DFT results

Calculations on ZnSiTe3 (space group R3c) with GGA-PBEsol (remark: doubtful) yield a density of states within about 0.2 eV of the Fermi level of 0.348 states/eV per atom.

With GGA-PBEsol, we obtain for IrNi3Si4 (space group Pm) ((010) in-plane biaxial strain of -1.5%) a density of states within about 0.2 eV of the Fermi level of 0.277 states/eV per atom, an energy relative to the unstrained cell of 2.949 meV/atom and a mean in-plane stress, positive in tension of -2.814 GPa.

With r2SCAN meta-GGA, we obtain for tetragonal TaRu ((001) in-plane biaxial strain of +1%) a density of states within about 0.2 eV of the Fermi level of 1.006 states/eV per atom and a mean Fermi velocity of 4.747 10⁵ m/s.

Calculations on Ni (space group Im-3m) with GGA-PBEsol yield a density of states within about 0.2 eV of the Fermi level of 1.684 states/eV per atom, a mean Fermi velocity of 2.637 10⁵ m/s, a spin polarisation near the Fermi level of -63.05 % and a largest spin moment on one atom of 0.579 μB. In the lab, Ni (Fm-3m) shows an ordered moment of 0.62 μB (for Ni, neutron scattering).

Calculations on LiZr2NiIn (space group Cmmm) ((001) in-plane biaxial strain of -0.5%) with DFT-LDA yield a density of states within about 0.2 eV of the Fermi level of 0.807 states/eV per atom, an energy relative to the unstrained cell of 0.271 meV/atom and a mean in-plane stress, positive in tension of -0.442 GPa.

With r2SCAN meta-GGA, we obtain for Mo2NiCo (space group P3m1) (constrained to the Mo2RuCo lattice) a density of states within about 0.2 eV of the Fermi level of 0.971 states/eV per atom, a mean Fermi velocity of 3.314 10⁵ m/s, a spin polarisation near the Fermi level of -16.24 % and a largest spin moment on one atom of 1.702 μB.

Calculations on NbTiN2 (space group P4/mmm) ((100) in-plane biaxial strain of -1%) with GGA-PBEsol yield a density of states within about 0.2 eV of the Fermi level of 0.435 states/eV per atom, a mean Fermi velocity of 8.109 10⁵ m/s, an energy relative to the unstrained cell of 4.363 meV/atom and a mean in-plane stress, positive in tension of -6.289 GPa.

With GGA-PBEsol, we obtain for TaVN2 (space group Imm2) (remark: doubtful) a density of states within about 0.2 eV of the Fermi level of 0.091 states/eV per atom.

Calculations on α-SnO ((001) in-plane biaxial strain of -1.5%) with DFT-LDA yield a density of states within about 0.2 eV of the Fermi level of 0.053 states/eV per atom, an energy relative to the unstrained cell of 4.143 meV/atom and a mean in-plane stress, positive in tension of -2.677 GPa.

With r2SCAN meta-GGA, we obtain for GeTaCSn (space group R3m) a density of states within about 0.2 eV of the Fermi level of 0.369 states/eV per atom and a mean Fermi velocity of 7.092 10⁵ m/s.

Calculations on TiCoNiAl (space group P4mm) with GGA-PBEsol yield a density of states within about 0.2 eV of the Fermi level of 0.931 states/eV per atom, a mean Fermi velocity of 2.673 10⁵ m/s, a Drude plasma energy (mean over directions) of 4.303 eV, a Drude plasma energy (in the basal plane) of 3.939 eV, a Drude plasma energy (along c) of 4.951 eV and a resistivity times mean free path, ρλ (mean over directions) of 8.763 10⁻¹⁶ Ω m².

Calculations on NiAl2 (space group P21/m) (sheared by +2.25% between the [100] and [010] axes) with GGA-PBEsol yield a density of states within about 0.2 eV of the Fermi level of 0.444 states/eV per atom, an energy relative to the unstrained cell of 0.417 meV/atom and a shear stress of 0.472 GPa.

With rev-vdW-DF2, we obtain for Ni3S2 (space group R32) a density of states within about 0.2 eV of the Fermi level of 0.411 states/eV per atom.

Calculations on VIrSi2 (space group Pmc21) ((001) in-plane biaxial strain of -3%) with r2SCAN meta-GGA yield a density of states within about 0.2 eV of the Fermi level of 0.449 states/eV per atom, an energy relative to the unstrained cell of 24.16 meV/atom and a mean in-plane stress, positive in tension of -9.643 GPa.

Calculations on YZnFeO4 (space group R3m) with GGA-PBEsol yield a density of states within about 0.2 eV of the Fermi level of 0.526 states/eV per atom, a spin polarisation near the Fermi level of 1.38 % and a largest spin moment on one atom of 3.354 μB.

Calculations on Ti4CN3 (space group R-3m) ((0001) in-plane biaxial strain of -0.75%) with GGA-PBEsol yield a density of states within about 0.2 eV of the Fermi level of 0.354 states/eV per atom, an energy relative to the unstrained cell of 2.080 meV/atom and a mean in-plane stress, positive in tension of -4.604 GPa.

Calculations on NbPS (space group Immm) (uniaxial strain ε = +1% along [100]) with GGA-PBEsol yield a density of states within about 0.2 eV of the Fermi level of 0.587 states/eV per atom, an energy relative to the unstrained cell of 0.639 meV/atom and a uniaxial stress, positive in tension of 1.469 GPa.

Calculations on LuNi2Si2 (space group I4/mmm) ((001) in-plane biaxial strain of -3%) with r2SCAN meta-GGA yield a density of states within about 0.2 eV of the Fermi level of 0.687 states/eV per atom, an energy relative to the unstrained cell of 18.66 meV/atom and a mean in-plane stress, positive in tension of -6.750 GPa.

With GGA-PBE, we obtain for Sb (space group P63/mmc) (remark: doubtful) a density of states within about 0.2 eV of the Fermi level of 0.461 states/eV per atom.

Calculations on CoCu (space group Cmmm) (under 10 GPa) with GGA-PBEsol yield a density of states within about 0.2 eV of the Fermi level of 1.003 states/eV per atom, a mean Fermi velocity of 3.171 10⁵ m/s, a spin polarisation near the Fermi level of -65.82 % and a largest spin moment on one atom of 1.549 μB.

Calculations on ordered In0.5Ga0.5Sb0.5As0.5 (space group P3m1) with GGA-PBE yield a density of states within about 0.2 eV of the Fermi level of 0.107 states/eV per atom.

With GGA-PBEsol, we obtain for FeCo6Pt (space group P4/mmm) ((110) plane strained biaxially by +1.5%, remaining dimensions unchanged) a density of states within about 0.2 eV of the Fermi level of 1.159 states/eV per atom, a spin polarisation near the Fermi level of -68.16 %, a largest spin moment on one atom of 2.589 μB, an energy relative to the unstrained cell of 8.099 meV/atom and a mean in-plane stress, positive in tension of 7.755 GPa.

Calculations on TaPtSe4 (space group P2/m) with r2SCAN+rVV10 yield a density of states within about 0.2 eV of the Fermi level of 0.556 states/eV per atom.

Calculations on HfAu (space group Pm-3m) with r2SCAN meta-GGA yield a density of states within about 0.2 eV of the Fermi level of 1.200 states/eV per atom and a mean Fermi velocity of 3.979 10⁵ m/s.